EAM (force field) predicts that W<sub>3</sub>Ta<sub>2</sub>Mo (space group Cmm2, orthorhombic) (remark: without LO-TO splitting) has a highest optical phonon frequency at Γ of 239 cm-1. r2SCAN predicts that Sr2CaO3 (space group P-3m1) (+1% biaxial strain in the (0001) plane) (remark: without LO-TO splitting) has a highest optical phonon frequency at Γ of 469 cm-1. PBEsol predicts that Ti<sub>2</sub>Zr<sub>2</sub>AsSb (space group I4mm, tetragonal) (remark: without LO-TO splitting) has a highest optical phonon frequency at Γ of 326 cm-1. PBEsol gives Co<sub>4</sub>Eu<sub>2</sub>AsP<sub>3</sub> (space group Amm2, orthorhombic) (remark: without LO-TO splitting) a highest optical phonon frequency at Γ of 382 cm-1. r2SCAN gives CaHfGeO5 (space group C2/c) (+3% biaxial strain in the (001) plane) (remark: without LO-TO splitting) a highest optical phonon frequency at Γ of 854 cm-1. PBEsol gives CsHHfF<sub>6</sub> (space group P1, triclinic) (on the lattice of TlHHfF6) (remark: without LO-TO splitting) a highest optical phonon frequency at Γ of 1649 cm-1. PBEsol predicts that Zn<sub>2</sub>PBr (space group I-42d, tetragonal) (-1% uniaxial strain along [001]) (remark: without LO-TO splitting) has a highest optical phonon frequency at Γ of 409 cm-1. r2SCAN gives CuLaOS (space group P4/nmm, tetragonal) (remark: without LO-TO splitting) a highest optical phonon frequency at Γ of 469 cm-1. r2SCAN gives Si<sub>5</sub>CGe<sub>4</sub> (space group R3m, rhombohedral) (remark: without LO-TO splitting) a highest optical phonon frequency at Γ of 744 cm-1. r²SCAN+rVV10 gives Ga<sub>2</sub>Bi<sub>2</sub>STe<sub>5</sub> (space group R3m, rhombohedral) (remark: without LO-TO splitting) a highest optical phonon frequency at Γ of 230 cm-1. r2SCAN predicts that AlInScN<sub>3</sub> (space group P3m1, trigonal) (-1.5% uniaxial strain along [1-100]) (remark: without LO-TO splitting) has a highest optical phonon frequency at Γ of 691 cm-1. HSE06 predicts that Ti6HfTa2In3 (space group Cmmm) (remark: without LO-TO splitting) has a highest optical phonon frequency at Γ of 253 cm-1. PBEsol predicts that CaN<sub>6</sub> (space group Fddd, orthorhombic) (remark: without LO-TO splitting) has a highest optical phonon frequency at Γ of 2175 cm-1. PET-OMat-S+D3(BJ) (machine-learned potential) predicts that Al<sub>3</sub>Ga<sub>3</sub>TeSe<sub>2</sub>S<sub>3</sub> (space group P31m, trigonal) (-2% biaxial strain in the (0001) plane) (remark: without LO-TO splitting) has a highest optical phonon frequency at Γ of 436 cm-1. r2SCAN gives Cu<sub>2</sub>ScLuO<sub>2</sub>Te<sub>2</sub> (space group P4mm, tetragonal) (remark: without LO-TO splitting) a highest optical phonon frequency at Γ of 519 cm-1. HSE06 gives CuLi<sub>4</sub>NF<sub>2</sub> (space group Immm, orthorhombic) (remark: without LO-TO splitting) a highest optical phonon frequency at Γ of 921 cm-1. HSE06 predicts that Lu2In3Ga3N8 (space group P3m1) (on the lattice of Sc2In3Ga3N8) (remark: without LO-TO splitting) has a highest optical phonon frequency at Γ of 752 cm-1. r2SCAN predicts that PtCs<sub>2</sub>I<sub>2</sub>Br<sub>2</sub> (space group Pmm2, orthorhombic) (remark: without LO-TO splitting) has a highest optical phonon frequency at Γ of 200 cm-1. PBEsol predicts that GaV<sub>3</sub>O<sub>8</sub> (space group Cm, monoclinic) (-1.2% uniaxial strain along [010]) (remark: without LO-TO splitting) has a highest optical phonon frequency at Γ of 926 cm-1. HSE06 predicts that RhRuCaAs<sub>2</sub> (space group I-4m2, tetragonal) (remark: without LO-TO splitting) has a highest optical phonon frequency at Γ of 268 cm-1. MACE-MPA-0 (machine-learned potential) predicts that ZnCd<sub>3</sub>Se<sub>3</sub>Te (space group Cm, monoclinic) (+1.5% uniaxial strain along [100]) (remark: without LO-TO splitting) has a highest optical phonon frequency at Γ of 171 cm-1. r2SCAN predicts that AuIn<sub>3</sub>As<sub>4</sub> (space group I-42m, tetragonal) (remark: without LO-TO splitting) has a highest optical phonon frequency at Γ of 212 cm-1. PET-OMat-S (machine-learned potential) predicts that Hg<sub>5</sub>S<sub>4</sub>Se (space group Imm2, orthorhombic) (remark: without LO-TO splitting) has a highest optical phonon frequency at Γ of 251 cm-1. PBEsol gives LuKO<sub>2</sub> (space group R-3m, rhombohedral) (remark: without LO-TO splitting) a highest optical phonon frequency at Γ of 490 cm-1. PET-OMAD-S (machine-learned potential) gives GaV<sub>4</sub>ZnC<sub>2</sub> (space group P-6m2, hexagonal) (remark: without LO-TO splitting) a highest optical phonon frequency at Γ of 721 cm-1. MACE-MPA-0 (machine-learned potential) gives CsB2NbO6 (space group R-3m) (remark: without LO-TO splitting) a highest optical phonon frequency at Γ of 1165 cm-1. r²SCAN+D3(BJ)-ATM gives HfSiO<sub>4</sub> (space group P4/nbm, tetragonal) (remark: without LO-TO splitting) a highest optical phonon frequency at Γ of 926 cm-1. As measured, HfSiO4 (I41/amd) has a highest zone-centre phonon of 1022 cm⁻¹ (powder, Raman spectroscopy). r2SCAN predicts that Rb2Ca2SbBi (space group P4mm) (+3% uniaxial strain along [100], other dimensions held) (remark: without LO-TO splitting) has a highest optical phonon frequency at Γ of 191 cm-1. r²SCAN+D3(BJ)-ATM gives zinc-blende BP (space group F-43m) (-1% uniaxial strain along [110]) (remark: without LO-TO splitting) a highest optical phonon frequency at Γ of 838 cm-1. Measurements on unstrained BP (zinc blende, F-43m) find a highest zone-centre phonon of 794 cm⁻¹ (300 K, Raman scattering). PET-OMat-S (machine-learned potential) predicts that HfO<sub>2</sub> (space group C2/m, monoclinic) (remark: without LO-TO splitting) has a highest optical phonon frequency at Γ of 774 cm-1. Experimentally, HfO2 (monoclinic, P21/c) has a highest zone-centre phonon of 774 cm⁻¹ (highest Raman-active mode, Raman spectroscopy). PBEsol predicts that In<sub>7</sub>P<sub>2</sub>As<sub>3</sub>Sb<sub>2</sub> (space group R3m, rhombohedral) (-2.25% uniaxial strain along [1-100]) (remark: without LO-TO splitting) has a highest optical phonon frequency at Γ of 305 cm-1. r2SCAN predicts that Nb6Cu3Ag (space group Amm2) (-2.25% biaxial strain in the (010) plane, other dimensions held) (remark: without LO-TO splitting) has a highest optical phonon frequency at Γ of 268 cm-1.